How well do first-principles methods describe CuC4N10H10Cl2 (P-1)?

Volume
- lab: 10.47 Å³/atom (295 K, diffraction)
- calculated, r²SCAN+rVV10: 9.9 Å³/atom